Calculated properties

Within DFT (LDA), the scandium cadmium indium oxide ScCdInO4 (R3m) (remark: doubtful: it includes the strain energy of another functional's geometry) is found to have a formation energy from the elements of -2.28 eV atom⁻¹.
The (110) surface of BeNi (Pm-3m) (5.5 Å film) was studied in DFT-r2SCAN, where its average nearest-neighbor distance ⟨d_NN⟩ equals 2.215 angstrom, its slab thickness between the outermost nuclei equals 3.670 angstrom and its minimum nearest-neighbour distance equals 2.187 angstrom.
GeS2Se2Sn (Pm) was studied in MACE-MPA-0+D3(BJ) (machine-learned potential), where its Hill shear modulus equals 17.92 GPa, its VRH Young's modulus equals 45.90 GPa and its ν (Hill average) equals 0.281.
Within DFT (LDA), Ba2HfO8Si2 (P4bm) is found to have a formation energy from the elements of -3.36 eV atom⁻¹.
Within DFT (LDA), a sheet of Nb2Te3S is found to have an electronic DOS in a window of about ±0.4 eV centered on the Fermi energy of 0.733 states/eV per atom.
Within DFT-HSE06, AlAs3B3Sb (R3m) (remark: doubtful: it includes the strain energy of another functional's geometry) is found to have an alloy formation enthalpy from the P-43m parent compounds AlB3Sb4 and AlB3As4 of 43.82 meV/atom.
Within DFT-PBEsol, Pb4S2SeTe (Pmmm) is found to have a bulk modulus of 51 GPa.
A S substitutional on N (next to 4 Ga) in AlGa3N2P2 (Cm) (1 of 8 replaced) was studied in r2SCAN+D4, where its calculated maximum bandgap in the neighbourhood of the Fermi energy equals 0.903 eV and its calculated E_gap (HOMO-LUMO) equals 0.000 eV.
In the lab, NaNCO (R3m) shows a volume of 13.93 Å³/atom (diffraction). Within DFT (LDA), NaNCO (R3m) is found to have an average volume per atom of 12.9 Å^3/atom.
The (0 0 1) face of barium silicide BaSi (Cmcm) (22.5 Å thin film) was studied in rSCAN, where its WF equals 2.45 eV.
Experimentally, BCa3N3 (P4/mmm) has a volume of 14.78 Å³/atom (diffraction). BCa3N3 (P4/mmm) was studied in MACE-MPA-0 (machine-learned potential), where its average volume per atom equals 14.9 Å^3/atom.
A neutral In monovacancy in ordered In0.5Al0.5N (Pmc2_1) (32 atoms per supercell, pure elements as reference) was studied in MACE-MPA-0+D3(BJ) (machine-learned potential), where its E_f equals 5.91 eV.
The (0001) face of Ru (8.6 Å thin film) was studied in WC (remark: doubtful: it includes the strain energy of another functional's geometry), where its surface energy equals 3.02 J m-2.
Within PET-MAD-S 1.6+D3(BJ) (machine-learned potential), the (10-10) surface of 4H-SiC (P63mc) (5.4 Å film, hydrogen-capped) is found to have a γ (relative to bulk and molecular H2) of 0.282 J m-2.
Within DFT-r2SCAN, a neutral Hf monovacancy (next to 6 N) in CHf2N2Ti (P3m1) (24-atom supercell) is found to have an electronic DOS in a window of about ±0.4 eV centered on the Fermi energy of 0.185 states/eV per atom.
Within RPBE, a (111)-oriented film of Au (thickness ~7 Å, Ni replacing the outermost Au atoms) is found to have an electronic DOS in a window of about ±0.2 eV centered on the Fermi energy of 2.247 states/eV per atom, a spin polarization around the Fermi energy of -83.21 % and a largest local magnetic moment (spin contribution) of 0.774 μ_B.
Within optB88-vdW, a neutral C monovacancy in CGe3Si4 (P-43m) (32 atoms per supercell, pure elements as reference) (remark: doubtful: it includes the strain energy of another functional's geometry) is found to have an E_f of -0.18 eV.
Within r2SCAN+rVV10, a two-dimensional structure of indium sulfide InS (P6_3/mmc) (2 ML) is found to have a directional harmonic mean hole mass ⟨1/m_h*⟩⁻¹ of 4.593 mₑ.
Within LDA (VWN), Ru3Ga (P63/mmc) is found to have an electronic DOS in a window of about ±0.4 eV centered on the Fermi energy of 1.290 states/eV per atom.
Measurements on Co (hexagonal, P63/mmc) find a density of 8.86 g/cm³ (single crystal, 298 K). Within DFT-PBE, Co (Fd-3m) is found to have an a-axis lattice constant of 6.510 angstrom, a density of 8.511 g/cm³, an average nearest-neighbor distance ⟨d_NN⟩ of 2.434 angstrom and a minimum nearest-neighbour distance of 2.302 angstrom.
Ta2NbAl9 intermetallic (C2/m) was studied in SevenNet-0 (machine-learned potential) (remark: without LO-TO splitting), where its highest phonon wavenumber at q = 0 (without LO–TO splitting) equals 332 cm^-1.
The (100) surface of ZrNiSi2 (Pmn21) (7.7 Å film) was studied in DFT-PBEsol, where its WF equals 4.07 eV.
Within rev-vdW-DF2, the (1 1 0) face of half-Heusler CuMgSn (8.7 Å thin film) is found to have a WF of 4.37 eV.
Within HSE06@PBE, the (11-20) face of ordered Al0.5Ga0.5N (P3m1) (4.8 Å thin film) is found to have an E_vac − E_CBM of 3.59 eV.